Calculated properties

thorium titanate [C2/c, No. 15] | r2SCAN | formation energy from the elements -3.6 eV per atom; vs observed: ThTi2O6 (C2/m): formation enthalpy -3.566 eV/atom (298 K, oxide melt drop solution calorimetry)
SrAl2As2O7 [R32, No. 155] | r2SCAN | formation energy from the elements -2.5 eV per atom
Bi2Te [P-3m1, No. 164] | r2SCAN+rVV10 | formation energy from the elements -0.2 eV per atom
Sc2Ti2O7 [Fd-3m] | r2SCAN+rVV10 | formation energy from the elements -3.5 eV per atom
Ag2CdSiS4 [Pc, No. 7] | r2SCAN+rVV10 | formation energy from the elements -0.6 eV per atom
NbMoS4 [Pm] | rev-vdW-DF2 | formation energy from the elements -1.0 eV per atom
TlAs [C2/m, No. 12] | r2SCAN | formation energy from the elements 0.0 eV per atom
tin(II) selenide [I4mm, No. 107] | r2SCAN+rVV10 | formation energy from the elements -0.4 eV per atom; vs observed: SnSe (Pnma): formation enthalpy -88.7 kJ/mol (298.15 K)
SrGe3 [I4/mmm, No. 139] | r2SCAN | formation energy from the elements -0.3 eV per atom
C15 LaOs2 [Fd-3m, No. 227] | r2SCAN | formation energy from the elements 0.0 eV per atom
CrO(PO4) [P4/n, No. 85] | r2SCAN+rVV10 | formation energy from the elements -2.1 eV per atom
Fe7Ge [I4/mmm, No. 139] | r2SCAN | formation energy from the elements 0.0 eV per atom